Q: What does r²SCAN give for CdMgSe4Zn2 [I-42m]?
A: The mean atomic volume is 25 Å³ per atom.

Task: estimate the r2SCAN+rVV10 result for In11S16 [P-4m2].
Answer: mean atomic volume 24 Å³ per atom

Task: estimate the r²SCAN result for LiTiO2 [Fd-3m].
Answer: mean atomic volume 9 Å³ per atom

Task: estimate the r2SCAN+rVV10 result for TaTe5 [Cmcm].
Answer: mean atomic volume 32 Å³ per atom

Task: estimate the r²SCAN result for NbNiGe2 [P4/nmm].
Answer: mean atomic volume 15 Å³ per atom

Task: estimate the r²SCAN result for Y2SiH [Cmcm].
Answer: mean atomic volume 20 Å³ per atom

Q: What does r2SCAN+rVV10 give for Ba8AuN4 [R-3m]?
A: The mean atomic volume is 33 Å³ per atom.

Task: estimate the rev-vdW-DF2 result for Ga2Mg2Te5 [P-3m1].
Answer: mean atomic volume 30 Å³ per atom

Q: What does r²SCAN give for Hf2FeSi2 [C2/m]?
A: The mean atomic volume is 16 Å³ per atom.

Task: estimate the r2SCAN+rVV10 result for BiScTe3 [R3m].
Answer: mean atomic volume 32 Å³ per atom

Experimentally, YTaO4 (P2/c) has a volume of 12.21 Å³/atom (diffraction).
Task: estimate the HSE result for M-yttrium orthotantalate.
Answer: mean atomic volume 12 Å³ per atom

Q: What does r2SCAN+rVV10 give for Zn3BeSe4 [P-43m]?
A: The mean atomic volume is 21 Å³ per atom.

Q: What does r²SCAN give for Sb3Sc10Tl3 [P-62m]?
A: The mean atomic volume is 23 Å³ per atom.

Q: What does r²SCAN give for HgSe3Zn2 [Cc]?
A: The mean atomic volume is 25 Å³ per atom.

Measurements on ClFeLiMoO4 (P21/m) find a volume of 15.05 Å³/atom (diffraction).
Q: What does r2SCAN+U give for ClFeLiMoO4 [P21/m]?
A: The mean atomic volume is 15 Å³ per atom.

Q: What does r2SCAN+rVV10 give for SrTe5Th2 [P21/c]?
A: The mean atomic volume is 34 Å³ per atom.

Q: What does HSE give for magnesium carbodiimide (MgCN2) [R-3m]?
A: The mean atomic volume is 11 Å³ per atom.

Measurements on CsZnPO4 (Pnma) find a volume of 16.92 Å³/atom (diffraction).
Q: What does r2SCAN+rVV10 give for cesium zinc orthophosphate (CsZnPO4) [Pnma]?
A: The mean atomic volume is 16 Å³ per atom.

Q: What does r²SCAN give for CsPtTl4 [Pmma]?
A: The mean atomic volume is 32 Å³ per atom.

Q: What does r²SCAN give for AlScZn [Immm]?
A: The mean atomic volume is 18 Å³ per atom.

Task: estimate the r²SCAN result for LaScZn4 [P6/mmm].
Answer: mean atomic volume 20 Å³ per atom

Q: What does r2SCAN+U give for O4VZn2 [Imma]?
A: The mean atomic volume is 11 Å³ per atom.

Q: What does r2SCAN+U give for MnO4V [Imma]?
A: The mean atomic volume is 11 Å³ per atom.

In experiments on ScS (Fm-3m), the volume is 17.23 Å³/atom (diffraction).
Task: estimate the r²SCAN result for scandium monosulphide (ScS) [P63/mmc].
Answer: mean atomic volume 18 Å³ per atom